HgCd4S3Se2 [Imm2] | r2SCAN meta-GGA | ρ: 5.575 g/cm³ | average distance from each atom to its closest neighbor: 2.585 angstrom | cell length a: 4.248 angstrom | b lattice parameter: 4.248 angstrom | lattice parameter c: 29.85 angstrom | average distance from the Cd site to its 4 nearest neighbors: 2.602 angstrom
orthorhombic FeCo5 [No. 65] | mBEEF | total magnetic moment per atom: 1.96 Bohr magnetons per atom
rhombohedral Ta3MoC4 [No. 166] | vdW-DF-cx (remark: doubtful: it includes the strain energy of another functional's geometry) | E_f: -0.50 eV/atom
rhombohedral PbHg2ZnSe4 [No. 160] | HSE06 hybrid DFT | ρ: 6.840 g/cm³ | average distance from each atom to its closest neighbor: 2.642 angstrom | cell length a: 4.293 angstrom | lattice parameter c: 45.16 angstrom | average distance from the Se site to its first coordination shell: 2.674 angstrom
orthorhombic Cr3AlB4 [No. 47] | r2SCAN meta-GGA (remark: doubtful: it includes the strain energy of another functional's geometry) | E_f: -0.35 eV/atom
monoclinic Cd5Hg2STe6 [No. 8], under biaxial strain of +2.4% in the (001) plane | Stillinger-Weber (force field) | E(ε) − E(0): 7.949 meV atom⁻¹ | average in-plane normal stress (+ tensile, − compressive): 1.605 GPa
cubic CePd2In [No. 225] | SevenNet-0 (machine-learned potential) | V/N: 20.6 Å³/atom; vs experimental value: CePd2In (P63/mmc): volume = 21.32 Å³/atom (diffraction)
Mo4Rh8Co3Ni [Cm], +2% biaxial strain in the (010) plane | DFT (PBEsol) | maximum distance from Mo to its first-shell neighbors: 2.817 angstrom | perpendicular strain ε⊥ along the (010) normal: -1.426 %